First-principles data

At the PBE+D3(BJ) level, MoReS2Te2 [P3m1, #156] (+1.6% uniaxial strain along [0001]) shows a calculated band gap Eg of 0.00 eV.
According to LDA, PbSnBi2 [R3m, #160] (at 2 GPa) has a calculated band gap Eg of 0.00 eV.
At the GFN1-xTB (tight binding) level, a sheet of W3MoS8 (-2% uniaxial strain in its plane, at right angles to a shortest lattice vector) shows a calculated band gap Eg of 2.07 eV.
According to rev-vdW-DF2, PbSnBr4 [R-3m, #166] has a calculated band gap Eg of 2.08 eV.
At the HSE06@PBE level, Li2TaSbO6 [P4/m] (at 6 GPa) shows a calculated band gap Eg of 3.60 eV.
According to PBEsol, wolframite-type scandium orthotantalate [P2/c, #13] has a calculated band gap Eg of 4.01 eV.
According to HSE06@PBE, GeSiN2O [Cc, #9] (+1% uniaxial strain along [010]) has a calculated band gap Eg of 5.40 eV.
At the HSE06@PBE level, Ta3SbO10 [Pmm2, #25] shows a calculated band gap Eg of 2.51 eV.
According to HSE06@PBE, WO3 [Pm-3m] (+1.5% biaxial strain in the (001) plane, other dimensions held) has a calculated band gap Eg of 2.09 eV. As measured, unstrained WO3 (P21/c) has a band gap of 2.6 eV.
At the HSE06+D3(BJ) level, SnSSe [P63mc] shows a calculated band gap Eg of 0.00 eV. Experimentally, SnSSe (alloy, P-3m1) has a band gap of 1.59 eV (nanostructure, diffuse reflectance).
At the r2SCAN level, Ge5Si3 [Pmm2, #25] (+0.75% uniaxial strain along [100]) shows a calculated band gap Eg of 0.68 eV.
At the optB88-vdW level, ScIn2P2As [P-6m2, #187] (at 3 GPa) shows a calculated band gap Eg of 0.00 eV.
At the GLLB-SC level, gamma-Zn3P2O8 [P21/c] (+2% uniaxial strain along [010]) shows a calculated band gap Eg of 6.51 eV.
According to PBE+D3(BJ), MgZnGe2O6 [R3] (-2.4% uniaxial strain along [11-20], other dimensions held) has a calculated band gap Eg of 2.86 eV.
At the PBEsol level, Ca2Ni6P5 [I4/mmm] (at 4 GPa) shows a calculated band gap Eg of 0.00 eV.
At the PBEsol level, HgZnTe2 [P-4m2, #115] (-4.5% uniaxial strain along [001]) (remark: doubtful: the gap is so narrow that the bands may be crossed or inverted) shows a calculated band gap Eg of 0.14 eV.
According to PBEsol, CdZn9 [Amm2, #38] (at 7.5 GPa) has a calculated band gap Eg of 0.00 eV.
According to PBEsol, YLaSiGeO7 [P1, #1] has a calculated band gap Eg of 4.33 eV.
According to HSE06@PBE, LiPS3 [C2/m, #12] (+2% uniaxial strain along [010], other dimensions held) has a calculated band gap Eg of 2.87 eV.
At the SCAN level, InAlO3 [R3c, #161] (-1% uniaxial strain along [1-100]) shows a calculated band gap Eg of 3.08 eV.
At the r2SCAN level, AgTaO3 [Pm-3m] shows a calculated band gap Eg of 2.36 eV.
According to LDA, Zn2SSe [P3m1] (+2.25% biaxial strain in the (0001) plane, other dimensions held) has a calculated band gap Eg of 1.38 eV.
At the r2SCAN level, ZnSiO3 (zinc metasilicate) [Imm2, #44] shows a calculated band gap Eg of 3.26 eV.
At the HSE06 level, YLuSi2O7 [C2, #5] (at 3 GPa) shows a calculated band gap Eg of 6.67 eV.
At the PW91 level, Fe4C [Pm-3m] shows a calculated band gap Eg of 0.00 eV.
At the B3LYP level, cubic aluminium antimonide (-3% uniaxial strain along [001]) shows a calculated band gap Eg of 2.16 eV. In the lab, unstrained AlSb (sphalerite, F-43m) shows a band gap of 1.58 eV (300 K, indirect).
According to PBE, Lu2Zr3Al3 [Amm2, #38] has a calculated band gap Eg of 0.00 eV.
According to HSE06@PBE, Mg8S7Se [P3m1, #156] (+0.5% uniaxial strain along [1-100]) has a calculated band gap Eg of 3.51 eV.
At the GW (G₀W₀@PBE) level, cubic perovskite strontium tin oxide (on the lattice of BaSnO3) shows a calculated band gap Eg of 2.68 eV. In the lab, unstrained SrSnO3 (Pnma) shows a band gap of 3.93 eV.
According to rev-vdW-DF2, MgCu3S4 [P4mm, #99] has a calculated band gap Eg of 0.00 eV.
At the PBE level, Fe2Co2N [P4/mmm, #123] (-1.2% biaxial strain in the (001) plane) shows a calculated band gap Eg of 0.00 eV.
At the LDA level, MnPtSe2 [P-3m1, #164] (on the lattice of MnPtTe2) shows a calculated band gap Eg of 0.00 eV.